Relaxed structures from a DFT study of As on La's site in LaAlO3 (R-3c)

They can include metastable forms and reference structures, such as a clean host or a free molecule. Learned potentials proposed many of the starting structures, and made any amorphous part.

A periodic cell (Al16AsLa15O48, charge +2), relaxed in r2SCAN with forces of up to 0.14 eV/Å left:
80
Lattice="-5.3688 3.0997 8.7405 -5.3688 -3.0997 -8.7405 0 -6.1993 8.7405" pbc="T T T"
As -5.365 -3.099 -4.69
O -5.038 -4.489 -3.376
O -6.74 -2.688 -3.371
O -4.327 -2.116 -3.381
Al -5.368 -3.101 -2.007
La -5.352 -6.257 -1.079
O -6.581 -4.101 -1.067
O -3.895 -3.652 -1.071
O -5.624 -1.557 -1.063
La -8.105 -1.54 -1.073
La -2.643 -1.506 -1.077
Al -8.042 -4.677 0.021
Al -2.669 -4.631 0.021
Al -5.395 -0.001 0.023
O -5.137 -7.674 0.893
O -9.447 -1.005 0.901
O -1.518 -0.61 0.899
O -4.129 -5.214 1.063
O -7.827 -3.115 1.061
La -5.373 -3.101 1.147
O -4.152 -0.966 1.066
O -6.829 -5.67 1.241
O -2.412 -3.078 1.232
O -6.858 -0.555 1.24
Al -5.275 -6.292 2.151
Al -8.179 -1.583 2.153
Al -2.647 -1.427 2.153
O -3.815 -6.735 3.185
La -2.697 -4.662 3.247
La -8.051 -4.634 3.247
O -9.294 -2.626 3.19
La -5.356 -0.006 3.249
O -2.994 0.049 3.201
O -6.214 -7.713 3.337
O -5.543 -4.721 3.322
O -3.879 -2.455 3.316
O -6.679 -2.144 3.316
O -0.957 -1.539 3.342
O -8.928 -0.065 3.339
Al -2.744 -7.693 4.338
Al -10.659 -3.079 4.338
Al -2.704 1.467 4.342
Al -5.368 -3.102 4.386
O -7.781 -6.272 5.362
O -1.416 -3.595 5.365
O -6.914 0.573 5.369
O -2.547 -6.2 5.454
La -5.366 -6.09 5.509
O -9.47 -3.995 5.459
O -4.086 -3.969 5.484
O -6.762 -3.778 5.483
La -7.958 -1.615 5.509
O -5.258 -1.551 5.473
La -2.785 -1.602 5.508
O -4.092 0.901 5.463
Al -8.043 -4.668 6.543
Al -2.678 -4.634 6.544
Al -5.387 -0.006 6.543
O -9.311 -5.609 7.533
O -1.23 -5.266 7.534
O -5.564 1.555 7.545
O -3.956 -5.572 7.639
O -8.214 -3.096 7.641
O -3.939 -0.648 7.638
O -6.647 -5.304 7.661
La -5.365 -3.105 7.699
O -2.824 -3.115 7.667
O -6.634 -0.902 7.658
La -2.678 -4.683 9.797
La -8.079 -4.646 9.795
O -5.177 -4.643 9.814
O -6.801 -2.493 9.817
O -4.125 -2.164 9.819
La -5.343 0.018 9.793
Al -5.37 -3.102 10.903
O -6.626 -4.111 11.997
O -3.868 -3.692 11.995
O -5.612 -1.514 11.999
La -5.372 -3.103 14.194
Al -5.368 -3.1 17.464

A periodic cell (Al16AsLa15O48), relaxed in r2SCAN with forces of up to 0.15 eV/Å left:
80
Lattice="-5.3688 3.0997 8.7405 -5.3688 -3.0997 -8.7405 0 -6.1993 8.7405" pbc="T T T"
As -5.58 -2.707 -6.013
Al -5.376 -6.158 -4.375
Al -2.712 -1.575 -4.383
O -5.243 -4.712 -3.196
O -6.785 -2.383 -3.21
O -3.995 -2.22 -3.158
Al -5.373 -3.114 -2.233
La -5.35 -6.165 -1.142
O -6.702 -4.002 -1.124
La -8.014 -1.58 -1.091
La -2.733 -1.587 -1.132
O -4.022 -3.818 -1.037
O -5.479 -1.59 -1.047
Al -5.36 -0.016 -0.009
O -6.701 -5.607 1.049
O -2.459 -2.998 1.007
O -9.35 -0.89 0.965
O -3.945 -0.791 1.036
O -7.872 -3.115 1.095
La -5.383 -3.077 1.064
O -5.089 -7.85 1.239
O -4.029 -5.271 1.191
O -6.66 -0.712 1.168
O -1.244 -0.499 1.429
Al -5.316 -6.128 2.198
Al -8.081 -1.535 2.203
Al -2.708 -1.572 2.259
O -6.631 -7.384 3.113
O -4.097 -2.523 3.117
O -9.389 -2.471 3.199
La -8.102 -4.602 3.296
La -2.647 -4.647 3.304
O -8.086 0.008 3.262
La -5.413 -0.037 3.317
O -3.998 -6.818 3.361
O -5.64 -4.741 3.355
O -1.442 -2.394 3.368
O -6.736 -2.267 3.363
O -2.946 -0.119 3.435
Al -5.38 -3.118 4.377
Al -2.706 1.482 4.409
O -7.833 -6.156 5.336
O -4.011 -3.979 5.375
O -9.373 -3.941 5.409
La -8.123 -1.512 5.401
O -5.137 -1.522 5.417
O -6.711 0.686 5.418
La -5.348 -6.247 5.468
O -2.498 -6.202 5.478
La -2.622 -1.555 5.465
O -1.31 -3.82 5.586
O -6.695 -3.718 5.597
O -4.072 0.972 5.607
Al -8.043 -4.652 6.547
Al -2.682 -4.66 6.562
Al -5.379 -0.007 6.57
O -9.42 -5.562 7.521
O -6.719 -0.949 7.524
O -4.043 -5.525 7.561
La -5.393 -3.074 7.611
O -6.732 -5.401 7.693
O -8.229 -3.165 7.732
O -2.869 -3.121 7.669
O -4.034 -0.681 7.727
O -1.351 -5.341 7.818
O -5.633 1.496 7.762
Al -2.684 -1.561 8.747
Al -8.043 -1.548 8.735
Al -5.319 3.061 8.676
O -5.267 -4.621 9.786
La -2.799 -4.614 9.776
O -6.71 -2.371 9.803
La -7.938 -4.678 9.857
O -4.024 -2.226 9.909
La -5.341 0.003 9.875
Al -5.359 -3.093 10.931
O -6.681 -3.962 11.963
O -3.966 -3.833 12.027
O -5.484 -1.589 12.066
La -5.378 -3.093 14.167

A periodic cell (Al16AsLa15O48, charge -2), relaxed in r2SCAN with forces of up to 0.14 eV/Å left:
80
Lattice="-5.3688 3.0997 8.7405 -5.3688 -3.0997 -8.7405 0 -6.1993 8.7405" pbc="T T T"
Al -5.378 -3.101 -8.693
As -5.645 -2.616 -5.085
Al -5.378 -6.155 -4.39
O -6.694 -2.456 -3.424
O -5.186 -4.657 -3.251
O -3.857 -2.24 -3.013
Al -5.332 -3.135 -2.155
O -6.762 -3.987 -1.211
La -5.372 -6.208 -1.101
O -5.601 -1.582 -1.107
La -2.66 -1.552 -1.056
La -8.087 -1.544 -1.065
O -4.079 -3.817 -0.977
Al -2.7 -4.66 -0.01
O -5.175 -7.698 1.03
O -6.738 -5.549 1.027
O -9.361 -0.888 0.959
O -4.058 -0.894 0.998
O -7.866 -3.091 1.074
La -5.374 -3.093 1.098
O -2.51 -3.105 1.055
O -1.428 -0.712 1.052
O -4.052 -5.276 1.154
O -6.713 -0.676 1.161
Al -5.331 -6.194 2.151
Al -8.107 -1.523 2.204
Al -2.67 -1.536 2.191
O -4.084 -2.47 3.15
O -6.703 -7.2 3.177
La -2.656 -4.626 3.249
O -9.382 -2.503 3.181
O -3.865 -6.699 3.28
O -5.619 -4.699 3.291
La -8.091 -4.614 3.268
O -1.452 -2.375 3.348
O -8.122 -0.003 3.291
La -5.442 -0.029 3.262
O -3.046 -0.019 3.285
O -6.74 -2.257 3.355
Al -5.38 -3.125 4.37
Al -8.045 1.532 4.354
Al -2.783 1.543 4.361
La -5.306 -6.33 5.37
O -7.839 -6.201 5.417
O -9.383 -3.967 5.383
O -4.014 -3.988 5.358
O -5.15 -1.551 5.445
La -2.648 -1.568 5.393
La -8.094 -1.502 5.415
O -6.634 0.699 5.369
O -2.469 -6.196 5.451
O -1.319 -3.77 5.573
O -6.703 -3.743 5.568
O -3.986 0.891 5.591
Al -8.044 -4.656 6.549
Al -2.699 -4.657 6.545
Al -5.363 -0.011 6.555
O -4.048 -5.56 7.532
O -9.417 -5.548 7.533
O -6.755 -0.9 7.519
La -5.394 -3.1 7.647
O -6.737 -5.333 7.733
O -1.35 -5.318 7.717
O -8.257 -3.125 7.669
O -2.909 -3.12 7.655
O -5.545 1.536 7.653
O -4.07 -0.681 7.75
Al -5.382 -6.207 8.711
Al -2.714 -1.559 8.734
La -2.666 -4.714 9.819
O -5.162 -4.642 9.8
O -6.721 -2.432 9.753
La -8.094 -4.68 9.88
O -4.033 -2.195 9.927
La -5.388 0.074 9.88
Al -5.364 -3.098 10.912
O -6.665 -3.994 11.929
O -5.536 -1.572 12.042
O -4.015 -3.758 12.078
La -5.385 -3.094 14.206

A periodic cell (Al16AsLa15O48, charge -1, atomic moments summing to 0.6 μB), relaxed in r2SCAN with forces of up to 0.11 eV/Å left:
80
Lattice="-5.3688 3.0997 8.7405 -5.3688 -3.0997 -8.7405 0 -6.1993 8.7405" pbc="T T T"
As -5.665 -2.934 -5.695
Al -5.379 -6.165 -4.373
Al -2.709 -1.573 -4.394
O -5.271 -4.685 -3.233
O -6.805 -2.334 -3.158
O -4.025 -2.197 -3.188
Al -5.375 -3.113 -2.224
La -5.342 -6.181 -1.12
O -6.694 -4.019 -1.117
O -4.002 -3.846 -1.092
La -8.038 -1.559 -1.089
La -2.716 -1.567 -1.141
O -5.451 -1.617 -1.006
Al -5.362 -0.005 -0.009
O -5.119 -7.589 0.867
O -7.933 -3.06 1.034
O -2.468 -2.948 0.957
O -9.268 -0.767 0.954
O -3.903 -0.722 1.033
O -6.757 -5.505 1.145
La -5.403 -3.091 1.059
O -4.042 -5.172 1.197
O -6.617 -0.71 1.208
O -1.181 -0.495 1.485
Al -5.309 -6.208 2.151
Al -2.713 -1.57 2.247
Al -8.079 -1.526 2.199
O -6.578 -7.437 3.123
O -4.123 -2.52 3.08
O -3.922 -6.851 3.247
O -9.429 -2.446 3.159
La -2.673 -4.662 3.284
La -8.088 -4.604 3.272
O -6.767 -2.37 3.33
O -8.004 -0.054 3.348
La -5.412 -0.025 3.303
O -5.587 -4.808 3.412
O -1.478 -2.462 3.354
O -2.971 -0.142 3.467
Al -5.38 -3.121 4.372
Al -2.71 1.492 4.403
O -7.843 -6.124 5.274
La -5.358 -6.248 5.444
O -2.56 -6.161 5.406
O -9.332 -3.866 5.406
O -3.978 -3.878 5.396
La -8.119 -1.517 5.413
O -5.196 -1.477 5.354
La -2.628 -1.559 5.473
O -6.725 0.765 5.489
O -1.286 -3.827 5.614
O -6.665 -3.726 5.626
O -4.083 0.998 5.605
Al -8.043 -4.657 6.54
Al -2.69 -4.662 6.558
Al -5.381 0 6.572
O -9.444 -5.595 7.424
O -4.088 -5.518 7.511
O -6.709 -0.962 7.523
La -5.391 -3.087 7.636
O -6.765 -5.466 7.678
O -2.826 -3.16 7.723
O -4.023 -0.745 7.659
O -1.423 -5.473 7.767
O -8.202 -3.196 7.776
O -5.578 1.468 7.842
Al -10.682 -6.166 8.734
Al -2.694 -1.557 8.75
Al -8.044 -1.537 8.736
O -5.261 -4.582 9.731
La -2.737 -4.623 9.794
O -6.724 -2.321 9.845
La -8.041 -4.688 9.88
O -4.051 -2.19 9.901
La -5.35 0.018 9.864
Al -5.361 -3.097 10.921
O -6.65 -3.996 11.961
O -3.941 -3.863 11.977
O -5.457 -1.618 12.107
La -5.4 -3.086 14.174

A periodic cell (Al16AsLa15O48, charge +1, atomic moments summing to 0.9 μB), relaxed in r2SCAN:
80
Lattice="-5.3688 3.0997 8.7405 -5.3688 -3.0997 -8.7405 0 -6.1993 8.7405" pbc="T T T"
Al -5.37 -3.102 -8.701
As -5.374 -3.081 -4.676
O -5.139 -4.498 -3.444
O -6.71 -2.593 -3.422
O -4.272 -2.183 -3.446
Al -5.37 -3.105 -2.028
La -5.361 -6.268 -1.056
O -6.611 -4.073 -1.127
O -3.904 -3.703 -1.146
La -8.111 -1.525 -1.052
O -5.574 -1.549 -1.122
La -2.626 -1.513 -1.052
O -5.231 -7.68 0.97
O -9.406 -0.921 0.981
O -1.47 -0.683 0.979
O -4.141 -5.248 1.052
O -7.858 -3.087 1.051
La -5.371 -3.101 1.143
O -2.516 -3.113 1.123
O -4.119 -0.949 1.067
O -6.776 -0.617 1.14
O -6.819 -5.563 1.154
Al -5.343 -6.244 2.183
Al -8.101 -1.546 2.185
Al -2.654 -1.513 2.183
O -3.858 -6.785 3.196
La -2.695 -4.656 3.239
La -8.052 -4.635 3.243
O -9.307 -2.561 3.212
La -5.358 -0.009 3.244
O -2.925 0.025 3.229
O -6.548 -7.178 3.324
O -5.507 -4.673 3.301
O -3.944 -2.461 3.287
O -6.645 -2.209 3.281
O -1.258 -2.123 3.307
O -8.278 -0.042 3.325
Al -5.369 -3.103 4.373
O -2.565 -6.21 5.444
O -7.868 -6.24 5.461
La -5.382 -6.097 5.481
O -9.474 -3.966 5.46
O -4.085 -3.965 5.477
O -6.767 -3.776 5.467
O -1.397 -3.683 5.474
La -7.965 -1.59 5.471
La -2.764 -1.615 5.47
O -5.259 -1.542 5.452
O -6.849 0.641 5.48
O -4.077 0.899 5.458
Al -2.686 -4.653 6.563
Al -8.053 -4.646 6.561
Al -5.366 -0.004 6.561
O -3.96 -5.579 7.629
O -9.336 -5.548 7.603
O -1.267 -5.324 7.6
O -8.208 -3.091 7.637
O -3.928 -0.656 7.621
O -5.497 1.547 7.618
O -6.643 -5.291 7.662
La -5.367 -3.1 7.715
O -2.836 -3.125 7.681
O -6.617 -0.914 7.666
Al -5.372 -6.196 8.747
Al -8.045 -1.552 8.743
Al -2.688 -1.561 8.747
O -5.164 -4.643 9.825
O -6.817 -2.501 9.842
O -4.135 -2.141 9.834
La -8.104 -4.687 9.855
La -2.636 -4.688 9.855
La -5.369 0.061 9.852
Al -5.368 -3.102 10.915
O -6.592 -4.065 12.02
O -3.913 -3.696 12.006
O -5.581 -1.567 12.029
Al -2.708 -4.66 13.064
Al -8.046 -4.629 13.056
Al -5.355 -0.015 13.059
La -5.372 -3.104 14.206

A periodic cell (Al16AsLa15O48, charge +1, atomic moments summing to 0.8 μB), relaxed in r2SCAN with forces of up to 0.14 eV/Å left:
80
Lattice="-5.3688 3.0997 8.7405 -5.3688 -3.0997 -8.7405 0 -6.1993 8.7405" pbc="T T T"
As -6.303 -3.094 -5.472
O -6.63 -2.594 -3.59
O -3.934 -2.247 -3.155
O -5.092 -4.748 -3.132
Al -5.311 -3.138 -2.226
O -6.747 -3.929 -1.202
La -2.686 -1.562 -1.156
O -5.582 -1.528 -1.215
La -5.343 -6.19 -1.096
La -8.055 -1.521 -1.044
O -4.04 -3.712 -0.935
Al -2.673 -4.63 -0.001
O -5.093 -7.629 0.934
O -6.713 -5.514 1.036
O -3.969 -0.876 0.951
O -9.303 -0.832 0.957
O -7.912 -3.094 1.078
La -5.423 -3.117 1.068
O -2.365 -3.047 1.115
O -6.64 -0.738 1.143
O -4 -5.231 1.201
O -1.257 -0.483 1.398
Al -5.31 -6.236 2.146
Al -2.776 -1.606 2.131
Al -8.075 -1.511 2.199
O -6.656 -7.341 3.094
O -4.014 -2.456 3.173
O -9.342 -2.449 3.215
O -3.968 -6.832 3.324
O -5.586 -4.74 3.316
La -2.69 -4.707 3.268
La -8.056 -4.58 3.27
O -6.688 -2.278 3.319
O -7.991 0.006 3.271
La -5.476 0.007 3.272
O -2.804 0.007 3.269
O -1.285 -1.937 3.453
Al -8.074 1.526 4.341
Al -5.375 -3.119 4.366
Al -10.679 -3.045 4.397
O -9.367 -4.046 5.339
O -7.739 -6.232 5.428
La -5.282 -6.219 5.428
O -4.014 -3.948 5.374
La -8.056 -1.518 5.414
O -5.198 -1.518 5.422
O -6.644 0.754 5.401
O -2.54 -6.186 5.461
O -1.342 -3.765 5.508
O -6.695 -3.752 5.56
La -2.752 -1.615 5.56
O -3.973 0.895 5.585
Al -8.041 -4.652 6.543
Al -2.694 -4.648 6.541
Al -5.377 0.016 6.573
O -9.412 -5.567 7.477
O -6.746 -0.873 7.529
O -4.063 -5.488 7.554
O -8.254 -3.092 7.641
La -5.445 -3.093 7.641
O -2.859 -3.092 7.639
O -1.381 -5.358 7.744
O -4.058 -0.696 7.72
O -6.748 -5.311 7.756
O -5.583 1.542 7.756
Al -5.377 -6.199 8.706
Al -2.693 -1.536 8.739
Al -10.68 -6.142 8.765
La -2.75 -4.567 9.717
O -6.697 -2.429 9.723
La -5.28 0.031 9.847
La -8.057 -4.671 9.866
O -5.196 -4.662 9.855
O -4.016 -2.231 9.906
Al -5.376 -3.065 10.915
O -6.686 -3.911 11.962
O -5.589 -1.446 11.968
O -4.012 -3.729 12.106
Al -2.773 -4.576 13.15
La -5.42 -3.068 14.208

A periodic cell (Al16AsLa15O48), relaxed in r2SCAN with forces of up to 0.15 eV/Å left:
80
Lattice="-5.3688 3.0997 8.7405 -5.3688 -3.0997 -8.7405 0 -6.1993 8.7405" pbc="T T T"
Al -5.364 -3.114 -8.698
As -5.809 -2.918 -4.844
O -5.574 -4.481 -3.52
O -4.183 -2.267 -3.411
O -6.705 -2.277 -3.254
Al -5.335 -3.112 -2.115
O -3.935 -4.001 -1.332
La -5.364 -6.242 -1.067
O -6.628 -3.937 -1.057
La -2.66 -1.549 -1.084
O -5.238 -1.629 -1
La -8.095 -1.523 -1.024
Al -2.694 -4.661 -0.007
Al -5.367 0 0.011
O -1.439 -0.8 0.949
O -5.447 -7.667 0.95
O -4.145 -5.353 0.99
O -8.113 -3.073 1.005
O -2.87 -3.04 0.963
O -6.747 -0.771 1.033
La -5.388 -3.111 1.13
O -9.372 -0.77 1.066
O -6.81 -5.401 1.266
O -4.066 -0.641 1.294
Al -5.34 -6.24 2.186
Al -2.639 -1.587 2.171
Al -8.096 -1.535 2.186
O -3.853 -6.93 3.094
O -1.309 -2.568 3.063
O -6.647 -2.399 3.149
La -2.688 -4.669 3.261
La -8.066 -4.63 3.258
O -9.292 -2.451 3.304
O -7.88 -0.054 3.326
La -5.422 -0.012 3.259
O -6.56 -7.104 3.39
O -5.289 -4.707 3.36
O -3.955 -2.339 3.357
O -2.374 -0.113 3.43
Al -2.716 -7.76 4.328
Al -5.388 -3.101 4.375
O -2.792 -6.151 5.403
O -8.183 -6.138 5.355
O -6.801 -3.839 5.405
O -1.419 -3.813 5.413
La -8.061 -1.55 5.388
O -5.488 -1.503 5.392
O -4.092 0.788 5.368
La -5.344 -6.136 5.475
La -2.761 -1.626 5.505
O -4.115 -3.808 5.616
O -9.486 -3.714 5.623
O -6.837 0.816 5.608
Al -2.688 -4.655 6.569
Al -8.065 -4.64 6.555
Al -5.388 -0.013 6.552
O -6.649 -5.541 7.486
O -1.285 -5.498 7.518
O -3.953 -0.846 7.506
O -9.344 -5.461 7.665
O -3.963 -5.468 7.716
O -2.591 -3.162 7.732
La -5.41 -3.098 7.691
O -6.631 -0.82 7.734
O -5.273 1.495 7.675
O -7.93 -3.185 7.761
Al -2.692 -1.571 8.75
O -5.526 -4.589 9.737
La -2.627 -4.684 9.805
O -4.129 -2.282 9.761
La -5.352 0.038 9.846
La -8.106 -4.699 9.859
O -6.804 -2.237 10.004
Al -5.373 -3.114 10.922
O -3.905 -4.021 11.8
O -6.588 -3.934 12.119
O -5.225 -1.671 12.145
Al -2.757 -4.6 13.104
Al -5.381 0.002 13.052
La -5.408 -3.092 14.23

A periodic cell (Al16AsLa15O48), relaxed in r2SCAN with forces of up to 0.22 eV/Å left:
80
Lattice="-5.3688 3.0997 8.7405 -5.3688 -3.0997 -8.7405 0 -6.1993 8.7405" pbc="T T T"
As -6.118 -3.031 -5.637
Al -5.384 -6.15 -4.37
Al -2.734 -1.564 -4.39
O -5.31 -4.66 -3.24
O -6.814 -2.319 -3.172
O -4.051 -2.16 -3.184
Al -5.384 -3.096 -2.218
La -2.723 -1.561 -1.151
La -5.349 -6.17 -1.112
O -6.681 -4.001 -1.09
O -3.982 -3.824 -1.125
La -8.05 -1.537 -1.053
O -5.462 -1.602 -0.992
Al -2.696 -4.63 -0.001
O -5.137 -7.608 0.919
O -2.514 -2.956 0.949
O -7.959 -3.05 1.044
O -9.378 -0.811 1.032
La -5.428 -3.082 1.08
O -6.729 -0.646 1.136
O -6.804 -5.503 1.155
O -4.102 -5.155 1.165
O -4.029 -0.737 1.173
O -1.302 -0.44 1.37
Al -5.33 -6.209 2.158
Al -2.756 -1.632 2.188
Al -8.103 -1.507 2.205
O -6.612 -7.369 3.13
O -3.918 -6.838 3.229
O -9.341 -2.474 3.25
O -4.017 -2.505 3.205
O -6.671 -2.3 3.241
O -1.337 -2.315 3.237
La -2.683 -4.672 3.294
La -8.086 -4.587 3.278
O -8.007 -0.034 3.346
La -5.47 0 3.296
O -5.583 -4.781 3.405
O -2.617 -0.112 3.446
Al -8.104 -7.706 4.441
Al -5.401 -3.102 4.381
O -7.876 -6.093 5.292
O -2.588 -6.145 5.41
La -8.151 -1.496 5.418
O -5.217 -1.463 5.364
La -5.353 -6.23 5.461
O -9.459 -3.912 5.489
O -4.106 -3.921 5.49
O -1.414 -3.755 5.51
O -6.789 -3.648 5.544
La -2.682 -1.59 5.546
O -6.773 0.752 5.516
O -4.116 0.979 5.515
Al -8.065 -4.634 6.542
Al -2.713 -4.648 6.557
Al -5.398 0.012 6.57
O -9.368 -5.618 7.508
O -4.008 -5.551 7.607
O -6.681 -5.395 7.593
La -5.449 -3.083 7.626
O -6.677 -0.96 7.578
O -3.988 -0.689 7.622
O -1.341 -5.384 7.681
O -2.84 -3.123 7.702
O -8.205 -3.18 7.777
O -5.583 1.499 7.807
Al -5.385 -6.186 8.741
Al -10.689 -6.148 8.745
Al -2.711 -1.53 8.755
O -5.298 -4.567 9.738
La -2.782 -4.559 9.75
La -8.069 -4.671 9.878
O -6.794 -2.332 9.892
O -4.104 -2.173 9.866
La -5.347 0.036 9.862
Al -5.389 -3.082 10.926
O -3.936 -3.877 11.942
O -6.635 -3.994 12.01
O -5.474 -1.597 12.102
La -5.425 -3.06 14.212

A periodic cell (Al16AsLa15O48, charge -2), relaxed in r2SCAN with forces of up to 0.20 eV/Å left:
80
Lattice="-5.3688 3.0997 8.7405 -5.3688 -3.0997 -8.7405 0 -6.1993 8.7405" pbc="T T T"
Al -5.372 -3.099 -8.681
As -4.865 -3.065 -5.036
Al -8.007 -1.571 -4.38
O -4.092 -2.308 -3.358
O -6.733 -2.486 -3.321
O -5.317 -4.867 -2.97
Al -5.424 -3.135 -2.135
O -5.528 -1.479 -1.18
O -6.732 -3.877 -1.059
La -8.071 -1.562 -1.093
La -5.4 -6.239 -1.043
O -4.009 -3.664 -1.012
La -2.668 -1.52 -1.037
Al -2.689 -4.644 -0.016
O -6.737 -5.555 1.002
O -9.396 -0.952 0.979
O -4.062 -0.938 1.018
O -1.41 -0.764 1.026
O -5.216 -7.705 1.056
O -4.061 -5.33 1.088
La -5.362 -3.104 1.117
O -6.746 -0.673 1.134
O -7.86 -3.133 1.156
O -2.528 -3.148 1.154
Al -5.365 -6.221 2.204
Al -8.072 -1.576 2.172
Al -2.635 -1.527 2.21
O -5.533 -4.548 3.184
O -9.316 -2.565 3.224
O -8.288 0.095 3.196
O -2.882 0.056 3.205
O -6.788 -6.857 3.256
La -8.05 -4.669 3.285
La -2.673 -4.586 3.267
O -4.016 -2.354 3.269
La -5.332 0.002 3.278
O -3.905 -6.653 3.357
O -1.38 -2.291 3.377
O -6.692 -2.106 3.377
Al -5.378 -3.083 4.383
Al -0.016 -3.098 4.375
La -5.38 -6.245 5.4
O -9.425 -4.063 5.386
O -4.06 -4.058 5.37
La -8.183 -1.551 5.399
La -2.618 -1.549 5.432
O -6.748 0.594 5.351
O -1.376 -3.907 5.47
O -6.738 -3.817 5.478
O -4.031 0.808 5.491
O -7.889 -6.269 5.575
O -2.516 -6.3 5.586
O -5.171 -1.614 5.557
Al -2.7 -4.663 6.563
Al -8.053 -4.644 6.565
Al -5.379 -0.018 6.558
O -9.375 -5.494 7.642
O -4.017 -5.473 7.633
La -5.365 -3.084 7.648
O -8.24 -3.041 7.569
O -2.845 -3.031 7.558
O -6.713 -0.824 7.622
O -5.53 1.603 7.557
O -1.342 -5.284 7.745
O -6.696 -5.237 7.758
O -4.041 -0.613 7.78
Al -5.367 -6.179 8.744
Al -2.698 -1.541 8.753
O -6.734 -2.499 9.733
La -8.111 -4.638 9.831
O -5.162 -4.695 9.911
La -2.607 -4.678 9.892
O -4.039 -2.264 9.869
La -5.37 0.039 9.895
Al -5.363 -3.109 10.926
O -6.67 -3.967 11.988
O -5.547 -1.541 11.958
O -4.028 -3.74 12.14
Al -7.998 -4.573 13.101
La -5.344 -3.092 14.225

A periodic cell (Al16AsLa15O48, charge -2), relaxed in r2SCAN with forces of up to 0.13 eV/Å left:
80
Lattice="-5.3688 3.0997 8.7405 -5.3688 -3.0997 -8.7405 0 -6.1993 8.7405" pbc="T T T"
Al -5.362 -3.097 -8.727
As -5.069 -3.672 -5.457
Al -8.008 -1.579 -4.391
Al -2.727 -1.566 -4.376
O -6.755 -2.433 -3.287
O -3.941 -2.259 -3.102
O -5.29 -4.863 -2.977
Al -5.375 -3.106 -2.201
La -8.029 -1.562 -1.157
O -5.509 -1.467 -1.17
La -2.683 -1.541 -1.094
La -5.374 -6.228 -1.027
O -6.734 -3.834 -1.047
O -4.042 -3.72 -0.925
Al -5.357 0.003 0.006
O -9.252 -0.941 0.796
O -1.442 -0.806 0.922
O -6.707 -5.563 0.985
O -4.041 -0.96 1.004
O -5.235 -7.758 1.084
O -3.997 -5.431 1.122
La -5.356 -3.117 1.087
O -6.657 -0.763 1.127
O -7.912 -3.186 1.247
O -2.519 -3.2 1.25
Al -7.993 -1.539 2.123
Al -5.366 -6.256 2.199
Al -2.651 -1.519 2.183
O -8.244 0.05 3.144
O -5.493 -4.555 3.153
O -2.87 0.089 3.15
O -6.772 -6.888 3.261
La -8.023 -4.693 3.275
La -2.713 -4.679 3.281
O -9.43 -2.272 3.259
O -3.98 -2.329 3.308
La -5.342 0.009 3.273
O -4.021 -6.779 3.408
O -6.713 -2.15 3.399
O -1.267 -2.095 3.417
Al -0.04 -3.15 4.43
Al -5.368 -3.103 4.384
O -9.39 -4.041 5.294
O -6.692 0.597 5.297
La -5.37 -6.286 5.431
O -4.048 -4.07 5.355
O -1.381 -3.914 5.421
La -8.151 -1.5 5.427
O -2.519 -6.279 5.547
O -6.71 -3.88 5.462
La -2.635 -1.511 5.46
O -4.019 0.753 5.452
O -7.921 -6.263 5.553
O -5.205 -1.645 5.59
Al -2.696 -4.66 6.542
Al -8.054 -4.636 6.539
Al -5.372 -0.016 6.547
O -8.203 -3.011 7.516
O -2.822 -3.009 7.518
O -5.499 1.629 7.491
O -9.425 -5.403 7.578
O -4.027 -5.433 7.643
La -5.366 -3.107 7.644
O -6.733 -0.76 7.63
O -1.346 -5.262 7.717
O -6.726 -5.262 7.775
O -4.048 -0.619 7.785
Al -8.04 -1.556 8.741
Al -2.695 -1.546 8.753
O -6.695 -2.505 9.685
La -8.109 -4.677 9.837
O -4.004 -2.336 9.849
La -5.363 0.101 9.848
O -5.187 -4.732 9.939
La -2.612 -4.694 9.852
Al -5.367 -3.1 10.906
O -5.525 -1.451 11.885
O -6.741 -3.899 11.971
O -4.061 -3.722 12.152
La -5.376 -3.129 14.207

A periodic cell (Al16AsLa15O48, charge +2), relaxed in r2SCAN with forces of up to 0.15 eV/Å left:
80
Lattice="-5.3688 3.0997 8.7405 -5.3688 -3.0997 -8.7405 0 -6.1993 8.7405" pbc="T T T"
As -6.502 -3.09 -5.47
O -6.582 -2.667 -3.697
O -3.923 -2.262 -3.159
O -5.057 -4.766 -3.106
Al -5.278 -3.157 -2.218
O -5.586 -1.53 -1.253
O -6.745 -3.919 -1.213
La -2.678 -1.57 -1.168
La -5.326 -6.187 -1.1
La -8.046 -1.514 -1.032
O -4.03 -3.703 -0.918
O -5.059 -7.612 0.91
O -3.961 -0.882 0.923
O -6.716 -5.527 1.047
O -9.297 -0.826 0.96
O -7.923 -3.101 1.077
La -5.44 -3.126 1.064
O -2.331 -3.031 1.134
O -6.635 -0.758 1.128
O -3.992 -5.215 1.203
O -1.209 -0.411 1.499
Al -5.28 -6.238 2.127
Al -2.847 -1.635 2.113
Al -8.077 -1.509 2.199
O -6.619 -7.464 3.067
O -4.005 -2.49 3.183
O -9.336 -2.44 3.221
O -3.965 -6.84 3.319
O -5.594 -4.774 3.321
La -2.68 -4.724 3.271
La -8.05 -4.557 3.27
O -6.681 -2.288 3.306
O -7.984 0.009 3.267
La -5.504 0.005 3.272
O -2.921 0.007 3.267
O -1.243 -1.811 3.479
Al -8.077 1.524 4.339
Al -5.381 -3.131 4.366
Al -10.649 -3.042 4.415
O -9.36 -4.065 5.336
O -7.703 -6.25 5.415
La -5.265 -6.212 5.439
O -4.021 -3.944 5.387
La -8.04 -1.521 5.412
O -5.209 -1.518 5.42
O -6.636 0.771 5.41
O -2.551 -6.185 5.468
O -1.345 -3.756 5.492
O -6.697 -3.761 5.553
La -2.789 -1.64 5.6
O -3.962 0.895 5.61
Al -8.035 -4.656 6.54
Al -2.694 -4.649 6.54
Al -5.381 0.019 6.583
O -9.4 -5.572 7.464
O -6.748 -0.864 7.532
O -4.061 -5.47 7.566
O -8.249 -3.088 7.637
La -5.471 -3.089 7.644
O -2.846 -3.092 7.638
O -4.057 -0.708 7.713
O -1.376 -5.361 7.756
O -6.746 -5.313 7.751
O -5.586 1.55 7.785
Al -5.381 -6.202 8.697
Al -8.034 -1.525 8.742
Al -2.695 -1.535 8.738
Al -10.647 -6.123 8.758
La -2.788 -4.547 9.677
O -6.7 -2.426 9.728
La -5.268 0.017 9.834
La -8.039 -4.665 9.865
O -5.206 -4.671 9.869
O -4.018 -2.246 9.894
Al -5.382 -3.054 10.915
O -6.679 -3.896 11.979
O -5.591 -1.41 11.958
O -4.005 -3.693 12.1
Al -2.845 -4.545 13.169
La -5.438 -3.055 14.219
